Calculated properties

Calculations on Zn$_4$SiGeO$_8$ (space group F$\bar{4}$3m) with HSE06 yield a calculated band gap of 3.94 eV. With AM05, we obtain for MoTi$_3$ (space group Immm) a calculated band gap of 0.00 eV. With HSE06, we obtain for zinc silicon phosphide (space group Pna2$_1$) a calculated band gap of 2.24 eV. As measured, ZnSiP2 (I-42d) has a band gap of 2.07 eV (experimental pseudodirect gap quoted from Landolt-Börnstein). Calculations on Ga$_2$PtZr (space group Cmcm) with rev-vdW-DF2 yield a calculated band gap of 0.00 eV.